r²SCAN run on lithium metasilicate (Cmc21), absolute temperature 600 K finished: frequency ω at which the normalized cumulative κL reaches 50% = 98 1/cm, frequency ω at which the normalized cumulative κL reaches 90% = 351 1/cm
r²SCAN+SOC run on In3AsSe3 (Cm) (remark: The undoped crystal's own electrons and holes change the coefficient by 10 μV/K or more up to 10¹⁸ per cm³ at 600 K and up to 10¹⁹ at 900 K, and the second set's often at heavier doping and lower temperature too. Those values, of which some even have their sign reversed, hang on the gap, and on giving electrons and holes the same relaxation time. r2SCAN usually makes a gap too narrow. HSE06 gives these bands a gap of 0.91 eV) finished: ni at 300 K = 1.1e+15 per cm³, ni at 600 K = 2.8e+17 per cm³, ni at 900 K = 2.3e+18 per cm³
r²SCAN run on beta-silver metavanadate (Cm) finished: refractive index n for polarisation along θ = 40° from z, φ = 180° from x = 2.362, refractive index n for polarisation along θ = 50° from z, φ = 0° from x = 2.526, refractive index for polarisation parallel to the b-axis = 2.549
r²SCAN run on Na5Sm4Si4O16F (I-4) finished: maximum longitudinal piezoelectric stress coefficient = 0.16 C/m2, largest longitudinal piezoelectric charge coefficient = 1.8 pC/N, largest shear piezoelectric strain coefficient = 7.4 pC/N, hydrostatic piezoelectric strain coefficient (magnitude) = 0.0 pC/N, largest longitudinal open-circuit electric field per unit uniaxial stress = 17.7 mV m/N, highest thickness coupling coefficient k_t² = 0.1 %
r²SCAN run on HoPtSi (Pnma) finished: median phonon energy weighted by contribution to the resistivity at 77 K = 11 meV
r²SCAN+U run on MgAl2VO6 (P1), absolute temperature 600 K finished: Λ_median of heat-carrying phonons = 17 nm, v_median of heat-carrying phonons = 5.2 km s⁻¹, median τ of heat-carrying phonons = 2.6 ps
r²SCAN run on LiScSiO4 (Pnma) finished: rms displacement of Li along the a axis at 298 K = 0.144 Å, Li rms displacement from equilibrium along b, ⟨u_b²⟩^(1/2), at 298 K = 0.126 Å, u_rms,∥c(Li, 298 K) = 0.121 Å, rms displacement of Sc along the a axis at 298 K = 0.063 Å, Sc rms displacement from equilibrium along b, ⟨u_b²⟩^(1/2), at 298 K = 0.064 Å, u_rms,∥c(Sc, 298 K) = 0.067 Å
r²SCAN run on Y2O2(CN2) (P63/mmc) finished: calculated Eg = 4.3 eV
r²SCAN+U run on 8H hexagonal barium manganite finished: upper limit of the phonon spectrum = 726 1/cm, ⟨ωph⟩ = 338 1/cm, Debye temperature from the mean lattice vibrational frequency = 649 K, widest phononic band gap = 0 1/cm, zero-point energy = 62.9 meV per atom, specific heat at constant volume at 298 K = 0.405 J g⁻¹ K⁻¹ [measured: BaMnO3 (15R hexagonal perovskite, R-3m): Debye temperature 358 K (ceramic, calorimetric, relaxation calorimetry)]
r²SCAN run on TlIO3 (R3m) finished: Fröhlich polaron constant α of conduction electrons = 3.73, Eb (electron polaron) = 90 meV, electron polaron effective mass = 1.3 m_0, Frohlich coupling strength for holes = 7.26, ⟨ħω_LO⟩ = 23 meV
r²SCAN and HSE06 run on MgMnS2 (R3m) finished: maximum longitudinal piezoelectric stress coefficient = 0.27 C/m2, largest longitudinal piezoelectric charge coefficient = 4.8 pC/N, largest shear piezoelectric strain coefficient = 8.4 pC/N, hydrostatic piezoelectric strain coefficient (magnitude) = 0.1 pC/N, largest longitudinal open-circuit electric field per unit uniaxial stress = 76.4 mV m/N, highest thickness coupling coefficient k_t² = 1.2 %
r²SCAN+U run on InV2O5 (Cmcm) finished: magnetic moment per atom = 0.4 μB per atom
r²SCAN+rVV10 run on Au2SnS3 (Cmc21) finished: Au–S nearest-neighbor distance = 2.30 Å, Sn–S nearest-neighbor distance = 2.41 Å
r²SCAN run on Y2VO4(PO4) (I-4m2) (remark: signs depend on the cell's orientation) finished: ionic contribution to the Pockels coefficient r13 = -0.61 pm/V, ionic contribution to the Pockels coefficient r51 = -0.24 pm/V
HSE06+SOC run on TcP3 (Pnma), electron carriers finished: peak relaxation-time-normalized power factor at 300 K = 9.2 ×10¹⁰ W/(m K² s), peak relaxation-time-normalized power factor at 600 K = 33 ×10¹⁰ W/(m K² s), peak relaxation-time-normalized power factor at 900 K = 61 ×10¹⁰ W/(m K² s)
HSE06+SOC run on Sr3Ga2P4 (Pnnm), electron carriers finished: Seebeck coefficient α for a doping density of 1e+18/cm³ at 900 K = -606 uV/K, Seebeck coefficient α for a doping density of 1e+19/cm³ at 900 K = -411 uV/K, Seebeck coefficient α for a doping density of 1e+20/cm³ at 900 K = -215 uV/K, Seebeck coefficient α for a doping density of 1e+21/cm³ at 900 K = -42 uV/K